Calculated properties

Within SevenNet-0 (machine-learned potential), tetragonal Pb₂SnTiO₆ (space group P4/mmm) is found to have a mean atomic volume of 13.3 Å³ per atom. tetragonal CoAg₃Cu₂ (space group P4mm) was studied in GGA-PBE, where its mean atomic volume equals 14.8 Å³ per atom. orthorhombic Ba₂YInTe₅ (space group Cmc2₁) was studied in PET-OMAD-S (machine-learned potential), where its mean atomic volume equals 35.1 Å³ per atom. When it is measured, the volume is 35.49 Å³/atom (153 K, diffraction). Within MACE-MPA-0 (machine-learned potential), monoclinic GaAlAs₂ (space group Cm) is found to have a mean atomic volume of 23.6 Å³ per atom.